Computed values

Task: estimate the optB88-vdW result for TaMoS2Se2 in R3m.
Answer: density of electronic states g(E) within roughly 0.2 eV on either side of the Fermi level 0.452 states/eV per atom

Q: What does HISS give for ordered TaW0.8Mo0.2 in P4/mmm?
A: The density of electronic states g(E) within roughly 0.2 eV on either side of the Fermi level is 0.622 states/eV per atom.

Task: estimate the r²SCAN result for MgZn5Se2Te4 in P3m1.
Answer: atomic volume 27.4 Å³/atom

Q: What does PET-OMAD-S (machine-learned potential) give for ordered Hf0.5Zr0.5Mo2O8 in Pm (+1.6% isotropic strain within the (001) plane)?
A: The energy difference ΔE with respect to the unstrained lattice is 2.956 meV/atom and the average in-plane stress (tensile positive) is 1.566 GPa.

Q: What does HSE give for MnFe2Co4Ni2 in P3m1?
A: The density of electronic states g(E) within roughly 0.2 eV on either side of the Fermi level is 0.298 states/eV per atom, the spin polarisation in the vicinity of the Fermi level is -35.17 % and the highest spin magnetic moment among all atomic sites is 3.569 Bohr magnetons.

Q: What does TM give for Zr3PtPdNiSi3 in P-62m (remark: doubtful: it includes the strain energy of another functional's geometry)?
A: The E_f is -0.87 eV per atom.

Q: What does r²SCAN give for EuAgTeF in P4/nmm (remark: doubtful: it includes the strain energy of another functional's geometry)?
A: The E_f is -2.09 eV per atom.

Task: estimate the SevenNet-0 (machine-learned potential) result for Rb2MgF2I2 in I4/mmm.
Answer: C44 3.90 GPa and VRH Poisson's ratio 0.275

Task: estimate the BLYP result for FeZn12 in Im-3.
Answer: density of electronic states g(E) within roughly 0.4 eV on either side of the Fermi level 0.409 states/eV per atom, spin polarisation in the vicinity of the Fermi level -14.76 % and highest spin magnetic moment among all atomic sites 1.875 Bohr magnetons

Q: What does r2SCAN+rVV10 give for Rh2Cu2Zn in R-3m?
A: The atomic volume is 12.8 Å³/atom.

Task: estimate the r²SCAN result for Ti3Nb3Ir2 in Pmm2.
Answer: atomic volume 16.3 Å³/atom

Task: estimate the CHGNet 0.3.0 (machine-learned potential) result for LaNi in Cmcm (-1% isotropic strain within the (001) plane).
Answer: atomic volume 22.9 Å³/atom

Task: estimate the GGA-PBEsol result for Ca4MgTe5 in R-3m.
Answer: E_f -1.48 eV per atom

Q: What does GGA-PBEsol give for Zn2In2GaGe in P1?
A: The density of electronic states g(E) within roughly 0.2 eV on either side of the Fermi level is 0.326 states/eV per atom.

Task: estimate the GGA-PBEsol result for U2OsC2 in I4/mmm (+3.6% biaxial strain in the (001) plane) (remark: doubtful).
Answer: spin polarisation in the vicinity of the Fermi level 21.70 %

Q: What does vdW-DF-C09 give for Ti2PtAl3 in P63/mmc?
A: The calculated bandgap energy is 0.00 eV.

Q: What does TASK give for Na4Y2ScInS8 in C2/m?
A: The calculated direct gap Eg,dir is 2.392 eV.

Q: What does GGA-PBEsol give for MgSn4S5 in I4/m?
A: The effective mass of electrons is 0.19 mₑ.

Q: What does evGW0@r2SCAN give for In7P6Sb in Cm?
A: The calculated bandgap energy is 0.83 eV.

Q: What does MACE-MPA-0 (machine-learned potential) give for KAu2P in I-42d (remark: doubtful; without LO-TO splitting)?
A: The highest-frequency Γ mode without LO–TO splitting is 432 cm^-1.

Q: What does r²SCAN give for TaNbGaC in Pm?
A: The atomic volume is 14.3 Å³/atom.

Q: What does MACE-MPA-0 (machine-learned potential) give for BaCaZnBi2 in Cmc21?
A: The E_f is -0.71 eV per atom.

Q: What does AM05 give for Be4FeSi in F-43m (remark: without LO-TO splitting)?
A: The highest-frequency Γ mode without LO–TO splitting is 974 cm^-1.

Task: estimate the GGA-PBEsol result for ordered Fe6GaSi0.5Ge0.5 in I4/mmm (ferromagnetic).
Answer: magnetization M 1.38 μB per atom

Task: estimate the BEEF-vdW result for MnPtRh2 in P4/mmm (at a pressure of 2.5 GPa).
Answer: density of electronic states g(E) within roughly 0.2 eV on either side of the Fermi level 1.363 states/eV per atom, ⟨vF⟩ 3.018 10⁵ m/s, spin polarisation in the vicinity of the Fermi level 41.83 % and highest spin magnetic moment among all atomic sites 3.458 Bohr magnetons

Q: What does DFT-LDA give for Cl in I4/mmm?
A: The atomic volume is 20.4 Å³/atom.
In experiments on Cl (Cmce), the volume is 29.05 Å³/atom (diffraction).

Q: What does HSE give for Gd2Zn2In in P4/mbm?
A: The density of electronic states g(E) within roughly 0.2 eV on either side of the Fermi level is 0.441 states/eV per atom, the spin polarisation in the vicinity of the Fermi level is -31.31 % and the highest spin magnetic moment among all atomic sites is 7.317 Bohr magnetons.

Task: estimate the WC result for TiPt2Al in P4/mmm (-3% biaxial strain in the (001) plane, other dimensions held).
Answer: density of electronic states g(E) within roughly 0.2 eV on either side of the Fermi level 0.549 states/eV per atom and ⟨vF⟩ 4.187 10⁵ m/s

Q: What does HSE give for SiSe2 in C2?
A: The calculated direct gap Eg,dir is 3.283 eV.

Q: What does GFN1-xTB (tight binding) give for WSe2 in P-6m2 (remark: doubtful: it relaxed to a cell whose proportions differ from the given one's by over 8%)?
A: The mh* (harmonic average over directions) is 1.489 mₑ.
When WSe2 (1H monolayer, P63/mmc) is measured, the hole mass is 0.4 m_e (monolayer, doped, scanning SET compressibility).

Q: What does HSE06+D3 give for CSe2 in P4_2/mnm (at a pressure of 1.5 GPa)?
A: The volume change is -22.63 %.

Q: What does rev-vdW-DF2 give for ScSCl in Pmmn?
A: The incompressibility is 32 GPa.